First-principles data

* V13Cu3 (P4/mmm, no. 123): GGA-PBEsol density 6.987 g/cm³, mean NN distance 2.536 Å, unit-cell parameter a 5.790 Å, c-axis lattice parameter 6.046 Å, average Cu-site bond length (8 nearest neighbors) 2.551 Å
* hexagonal close-packed aluminium, under biaxial strain of -0.5% in the (0001) plane: EAM (force field) (remark: without LO-TO splitting) highest optical phonon frequency at Γ 295 1/cm
* Mn4GaAlB4 (C2/m), +1% biaxial strain in the (010) plane: GGA-PBE unit-cell parameter a 5.850 Å, unit-cell parameter b 5.655 Å, c-axis lattice parameter 5.842 Å, density 6.385 g/cm³, mean NN distance 2.022 Å, distance from gallium to the closest atom in its first coordination shell 2.361 Å
* Bi2TiAlO6 (Fm-3m, no. 225): r²SCAN (remark: doubtful) N(E) within ~0.2 eV of E_F 0.348 states/eV per atom
* rutile tungsten(IV) oxide: GGA-PBE atomic volume 11.2 Å³/atom; vs measured: WO2 (P21/c): volume 11.09 Å³/atom (diffraction)
* YMn2O4 (I4_1/a, no. 88): GGA-PBE (remark: not the ground state) density 5.466 g/cm³, mean NN distance 1.978 Å, unit-cell parameter a 5.717 Å, c-axis lattice parameter 9.768 Å, minimum distance from Mn to any other atom 1.915 Å
* In2Ga3P5 (R3m, no. 160): PET-OMat-S+D3(BJ) (machine-learned potential) lowest q = 0 optical phonon frequency ν_opt (minus sign if imaginary) 39.92 1/cm
* ZrMoS4 (P-6m2): rev-vdW-DF2 unit-cell parameter a 3.355 Å, c-axis lattice parameter 12.24 Å, density 4.389 g/cm³, mean NN distance 2.495 Å
* HgZnS2 (Cm): r²SCAN calculated E_g^dir 0.845 eV
* Zr3SnS8, free-standing 2D crystal: GFN1-xTB (tight binding) conduction-band effective mass 0.46 m_0
* InB7N8 (Amm2, no. 38): PBE0@PBE calculated E_g^dir 3.075 eV
* strontium magnesium niobate (P-3m1, no. 164), under uniaxial strain of -0.5% in the [11-20] direction: GGA-PBE unit-cell parameter a 5.703 Å, c-axis lattice parameter 7.012 Å, density 5.203 g/cm³, mean NN distance 2.143 Å, distance from strontium to the closest atom in its first coordination shell 2.831 Å, first-shell Sr bond distance (max.) 2.894 Å; vs measured: unstrained Sr3MgNb2O9 (hexagonal perovskite, P-3m1): a = 5.638, c = 6.92 Å (ceramic, 298 K), density 5.378 g/cm³ (ceramic, X-ray density)
* TiZr2S6, free-standing 2D crystal, uniaxial strain ε_yy = +2.4%, y in-plane and ⊥ shortest lattice vector: GGA-PBEsol in-plane transverse strain -0.409 %
* Tl2TaNbS5O (Pmmm, no. 47), under 2 GPa pressure: GGA-PBEsol first-shell O bond distance (max.) 2.202 Å, ΔV/V_0 -1.933 %
* Pb3Hg3S3TeSe2 (P31m): GGA-PBEsol calculated E_g^dir 0.570 eV
* NbSi5C3Ge3 (P3m1, no. 156), +3.6% biaxial strain parallel to (0001), zero out-of-plane strain: GGA-PBE N(E) within ~0.4 eV of E_F 0.292 states/eV per atom, total energy per atom referenced to zero strain 23.70 meV atom⁻¹, mean in-plane stress (negative in compression) 6.613 GPa